Computed values

When CsF8NaPb3 (Pm-3m) is calculated with GGA-PBE, the volume is 19.0 Å³ per atom.
We ran r2SCANh on O3SrYb2 (P-3m1) and found that its volume is 14.9 Å³ per atom.
We ran r2SCAN+rVV10 on Mn2O6PtV (R3) and found that its volume is 10.7 Å³ per atom.
We ran r²SCAN on CaAgBi (P63/mmc) and found that its volume is 27.3 Å³ per atom.
We ran r2SCAN+rVV10 on Ga2(NH2)F5 (P1) and found that its volume is 9.6 Å³ per atom.
When GeKSe4Sm (P21) is calculated with r²SCAN, the volume is 29.6 Å³ per atom. Experiment gives it a volume of 28.80 Å³/atom (298 K, diffraction).
We ran GGA-PBE on rock salt OYb and found that its volume is 14.0 Å³ per atom. When it is measured, the volume is 14.35 Å³/atom (diffraction).
When Ag3Se8Sn2Y3 (R-3m) is calculated with r2SCAN+rVV10, the volume is 24.5 Å³ per atom.
When ThVO4F (Cmce) is calculated with r²SCAN, the volume is 16.3 Å³ per atom.
We ran GGA-PBEsol on Fe3Na8S8 (C2) and found that its volume is 20.7 Å³ per atom.
When Ca3La3Sb4 (Pmc21) is calculated with r²SCAN, the volume is 34.4 Å³ per atom.
When PdICl (P21/c) is calculated with r2SCAN+rVV10, the volume is 27.3 Å³ per atom.
When BiCsF4 (R-3m) is calculated with r²SCAN, the volume is 19.8 Å³ per atom.
When CeLaSb (I4/mmm) is calculated with r²SCAN, the volume is 31.8 Å³ per atom.
When CaF10Mn2 (C2) is calculated with r2SCAN+U, the volume is 14.4 Å³ per atom.
We ran r2SCAN+U on BeCdCrF4 (P4/n) and found that its volume is 17.2 Å³ per atom.
We ran GGA-PBE on BaTe3V (P63/mmc) and found that its volume is 31.5 Å³ per atom.
When O4SSr (P6222) is calculated with r²SCAN, the volume is 16.8 Å³ per atom. In experiments on O4SSr (Pnma), the volume is 12.83 Å³/atom (diffraction).
We ran GGA-PBE on GeO2 (I-43m) and found that its volume is 20.7 Å³ per atom. Measurements on GeO2 (P42/mnm) find a volume of 9.20 Å³/atom (diffraction).
We ran r²SCAN on F2HgRb (I4/mmm) and found that its volume is 19.8 Å³ per atom.
We ran vdW-DF-cx on Ba2Bi3CaK3 (Imm2) and found that its volume is 44.8 Å³ per atom.
When CaGeO5Zr (P-1) is calculated with r²SCAN, the volume is 13.3 Å³ per atom.
We ran r²SCAN on Be3Fe (P4/mmm) and found that its volume is 8.4 Å³ per atom.
When CeLiMg4 (F-43m) is calculated with GGA-PBE, the volume is 25.9 Å³ per atom.